{"formula": "zinc metasilicate ilmenite", "case": "under an applied pressure of 5 GPa", "xc": "DFT-PBEsol", "lowest ω_opt(Γ) (< 0 if imaginary) [cm⁻¹]": 151.1, "average ε∞": 3.814, "orientationally averaged refractive index in the long-wavelength limit": 1.953, "ne − no": 0.023, "lab value": "ZnSiO3 (amorphous) at ambient pressure: refractive index = 1.65 (at 589 nm)"}
{"formula": "PdS2Cl6", "sg": "P-1, no. 2", "case": "under an applied pressure of 1 GPa", "xc": "rVV10", "remark": "without LO-TO splitting", "top zone-centre optical mode [cm⁻¹]": 456}
{"formula": "copper indium diselenide (CuInSe2)", "sg": "R3m, no. 160", "xc": "PET-OMAD-S (machine-learned potential)", "bulk modulus B [GPa]": 56, "lab value": "CuInSe2 (chalcopyrite, I-42d): bulk modulus = 53.6 GPa"}
{"formula": "InNaK2F6", "sg": "I4/m, no. 87", "xc": "DFT (LDA)", "remark": "doubtful: it includes the strain energy of another functional's geometry", "ΔEf [eV atom⁻¹]": -2.93}
{"formula": "IrBiS", "sg": "P213", "xc": "DFT-PBEsol", "V/N [Å3/atom]": 19.2}
{"formula": "ordered In0.5Ga0.5S0.5Se0.5", "sg": "C2/m, no. 12", "xc": "rVV10", "ΔEf [eV atom⁻¹]": -0.52}
{"formula": "ZnBa2Si", "sg": "R3m, no. 160", "xc": "DFT-PBEsol", "bulk modulus B [GPa]": 22}
{"formula": "Nb2TaSb3", "sg": "Imm2, no. 44", "case": "under an applied pressure of 3 GPa", "xc": "DFT (r2SCAN)", "remark": "without LO-TO splitting", "top zone-centre optical mode [cm⁻¹]": 245}
{"formula": "Ag2Al2SSe3", "sg": "C2", "case": "+2.4% uniaxial strain along [100]", "xc": "DFT-PBEsol", "remark": "without LO-TO splitting", "top zone-centre optical mode [cm⁻¹]": 402}
{"formula": "In2B6N5P3", "sg": "P3m1, no. 156", "xc": "hybrid DFT (HSE06)", "density of states within about 0.4 eV of the Fermi energy [states/eV per atom]": 0.035}
{"formula": "Sr2BN2Br", "sg": "R-3m, no. 166", "xc": "DFT (LDA)", "theoretical bandgap energy [eV]": 2.19}
{"formula": "NbLaMg2O6", "sg": "I4/m, no. 87", "xc": "DFT-PBEsol", "lowest ω_opt(Γ) (< 0 if imaginary) [cm⁻¹]": -289.7}
{"formula": "Ga3In3P5As", "sg": "P3m1, no. 156", "xc": "PET-OMat-S (machine-learned potential)", "ΔEf [eV atom⁻¹]": -0.28}
{"formula": "Nb4MoCN4", "sg": "P3m1, no. 156", "xc": "hybrid DFT (HSE06)", "theoretical bandgap energy [eV]": 0.00}
{"formula": "TiCrNiAl", "sg": "F-43m", "case": "-1.2% uniaxial strain along [001]", "xc": "DFT-PBEsol", "magnetic moment per atom [μB/atom]": 0.27}
{"formula": "TlKH2Br4", "sg": "I422, no. 97", "xc": "DFT (r2SCAN)", "lowest ω_opt(Γ) (< 0 if imaginary) [cm⁻¹]": 29.34, "average ε∞": 3.435, "orientationally averaged refractive index in the long-wavelength limit": 1.853, "ne − no": -0.164}
{"formula": "Al4NPAs2", "sg": "P-42m, no. 111", "case": "biaxially strained by +2% in the (001) plane", "xc": "TM", "strain energy per atom [meV per atom]": 6.083, "mean in-plane stress σ∥ (positive = tensile) [GPa]": 2.641}
{"formula": "IrNbTaTi", "sg": "F-43m, no. 216", "case": "(001) biaxial strain, ε∥ = -1.5%, ε⊥ = 0", "xc": "MS1", "density of states within about 0.2 eV of the Fermi energy [states/eV per atom]": 0.707, "Fermi velocity averaged over the Fermi surface [10⁵ m/s]": 3.824, "strain energy per atom [meV per atom]": 12.70, "mean in-plane stress σ∥ (positive = tensile) [GPa]": -8.312}
{"formula": "BaCuIn3", "sg": "I-4m2", "xc": "DFT (r2SCAN)", "density of states within about 0.2 eV of the Fermi energy [states/eV per atom]": 0.399}
{"formula": "CoLaP", "sg": "I4_1md, no. 109", "xc": "hybrid DFT (HSE06)", "density of states within about 0.2 eV of the Fermi energy [states/eV per atom]": 0.501}
{"formula": "AuNi", "sg": "P4/nmm, no. 129", "case": "under an applied pressure of 2 GPa", "xc": "DFT (r2SCAN)", "V/N [Å3/atom]": 13.9}
{"formula": "L21 AlFeCo2", "case": "(001) biaxial strain, ε∥ = -3%, ε⊥ = 0", "xc": "DFT (r2SCAN)", "magnetic moment per atom [μB/atom]": 1.25, "lab value": "unstrained AlFeCo2 (L2_1 Heusler, partly disordered, Fm-3m): saturation moment per atom = 1.323 μB (SQUID magnetometry)"}
{"formula": "Nb4W", "sg": "C2/m, no. 12", "xc": "DFT (LDA)", "density of states within about 0.2 eV of the Fermi energy [states/eV per atom]": 1.206}
{"formula": "In2C3N6", "sg": "C2/m, no. 12", "case": "+1.5% strain applied along the [100] axis", "xc": "DFT-PBEsol", "remark": "without LO-TO splitting", "top zone-centre optical mode [cm⁻¹]": 2093}
{"formula": "PbSn7O12", "sg": "P1, no. 1", "xc": "DFT (r2SCAN)", "mean Sn–neighbor distance (6 nearest neighbors) [Å]": 2.408}
{"formula": "SnCaBa2S4", "sg": "P2/m, no. 10", "xc": "PET-MAD-S 1.6 (machine-learned potential)", "Debye temperature from elastic constants [K]": 292.1}
{"formula": "Rb2NiO2", "sg": "I4/mmm", "xc": "hybrid DFT (HSE06)", "V/N [Å3/atom]": 23.2, "lab value": "volume = 22.82 Å³/atom (diffraction)"}
{"formula": "AlPtSc", "sg": "P-62m, no. 189", "xc": "DFT (r2SCAN)", "density [g/cc]": 8.468, "average nearest-neighbour interatomic distance [Å]": 2.675, "average distance from the Al site to its 10 nearest neighbors [Å]": 2.887}
{"formula": "Cd3ZnMg2O6", "sg": "P1, no. 1", "xc": "WC", "V/N [Å3/atom]": 14.0}
{"formula": "Au3Lu2Ca", "sg": "P4/mmm, no. 123", "xc": "DFT-PBEsol", "ΔEf [eV atom⁻¹]": -0.83}
{"formula": "ordered Sn0.2Ge0.1Si0.7", "sg": "R3m, no. 160", "xc": "DFT (LDA)", "remark": "doubtful: it includes the strain energy of another functional's geometry", "ΔEf [eV atom⁻¹]": 0.11}
{"formula": "ThLi2K2O4", "sg": "C2/m, no. 12", "xc": "DFT (r2SCAN)", "ΔEf [eV atom⁻¹]": -2.49}